DFT results

Formula & Space group & System & observed & Functional & Remark & Calculated smallest direct gap [eV] \\
\hline
GeSi₂O₆ & C222 & (001) in-plane biaxial strain of -3% & - & HSE06@PBE & - & 6.532 \\
ordered Hf₀.₇₅Zr₀.₂₅O₂ & P4̄m2 & - & - & GW (G0W0@PBE) & - & 6.080 \\
ordered MoS₀.₅SeTe₀.₅ & P3m1 & -2.25% [0001] uniaxial strain & - & B3LYP & - & 1.605 \\
Ca₂Cd₂SbAsI₂ & Fmm2 & - & - & PBE & - & 1.459 \\
calcium fluoride & P4₂/mnm & pressurized to 2.5 GPa & CaF2 (fluorite, Fm-3m) at ambient pressure: smallest direct gap 11.7 eV (single crystal, Γ15-Γ1 interband transition, above exciton peak, reflection spectra) & GW (G0W0@PBE) & - & 10.67 \\
ordered In₀.₅Al₀.₅N & P3m1 & with the lattice vectors of ScAlN₂ & In0.5Al0.5N (alloy, wurtzite, P63mc): optical gap 2.56 eV (film, sputtered on sapphire, degenerate n-type 10^20-10^21 cm-3, Burstein-Moss shifted) & GW (G0W0@PBE) & - & 1.631 \\
3R-MoSSe & R3m & - & - & LDA & - & 1.653 \\
24R-SiC & R3m & -1.5% biaxial strain in the (0001) plane & unstrained SiC (3C, F-43m): smallest direct gap 6.0 eV (298 K) & GFN1-xTB (tight binding) & - & 2.825 \\
BiSbTe₃ & - & sheet, in-plane ε_xx = ε_yy = +0.75% & - & PBE+D3 & - & 0.965 \\
Cd7SeSTe5 & Cm & - & - & HSEsol & - & 1.167 \\
Na₂Ba₆BiAsO₁₂ & R3̄ & - & - & PBE & - & 2.118 \\
Al4PAs3 & P3m1 & - & - & HSE06 & - & 2.495 \\
ordered AlP₀.₂₅Sb₀.₇₅ & P4̄m2 & [001]–[110] shear strain: +4.5% & - & HSE06@PBE & - & 1.270 \\
wurtzite gallium(III) arsenide & P6₃mc & - & GaAs (sphalerite, F-43m): band gap 1.43 eV (at Γ) & PBE0 & - & 1.660 \\
ordered Sr₀.₅Ba₀.₅HfO₃ & Cmmm & with the lattice vectors of SrBaTi₂O₆ & - & PBE & doubtful & 3.845 \\
ordered Cd₀.₅Hg₀.₅Se₀.₅Te₀.₅ & P3m1 & - & - & r²SCAN & doubtful: the gap is so narrow that the bands may be crossed or inverted & 0.030 \\
Al8Se5S3 & Pm & - & - & HSE06@PBE & - & 1.891 \\
PTO & R3m & - & - & PBEsol & - & 2.279 \\
rutile titania & - & +1% [100] uniaxial strain & unstrained TiO2 (rutile, P42/mnm): smallest direct gap 3.2 eV & HSE06 & - & 3.397 \\
ordered MgGa₀.₅Al₁.₅O₄ & Cm & +0.75% [010] uniaxial strain & - & PBEsol & - & 3.356 \\
ordered Ge₀.₅Si₀.₅O₂ & Cmmm & ε = +2.4% along [001], all other strain components zero & - & revPBE & - & 2.769 \\
lead titanium tin oxide Pb₂TiSnO₆ & Amm2 & [001]–[010] shear strain: +6.75% & - & PBE0 & - & 3.941 \\
ZrPCl & P3m1 & (0001) in-plane biaxial strain of -1.6% & - & LDA & - & 1.681 \\
cesium barium lead bromide Cs₂BaPbBr₆ & P4/mmm & - & - & LDA & - & 2.217 \\
potassium tin telluride K₂SnTe₃ & Cmce & (010) in-plane biaxial strain of -2.25% & - & PBE+D3 & - & 0.852 \\
ordered WS₁.₅Se₀.₅ & Pmm2 & - & - & PBE+D3(BJ) & - & 1.232 \\
AlB₂N₃ & Cmc2₁ & [010]–[001] shear strain: +1.2% & - & PBE & - & 4.342 \\
Sc3InN4 & P21/m & - & - & PBE0 & - & 2.697 \\
CdZnO2 & R3m & - & - & r2SCAN+rVV10 & - & 0.297 \\
zinc titanium tin oxide Zn₂TiSnO₆ & R3 & - & - & HSE06 & - & 4.404 \\
cubic zinc-blende aluminum nitride & - & with the lattice vectors of GaN & AlN (F-43m): smallest direct gap 5.93 eV (film, spectroscopic ellipsometry) & LAK & - & 4.202 \\
Pt₃S₄Se₂ & P3̄m1 & (0001) in-plane biaxial strain of -1.5% & - & LDA & doubtful: the gap is so narrow that the bands may be crossed or inverted & 0.490 \\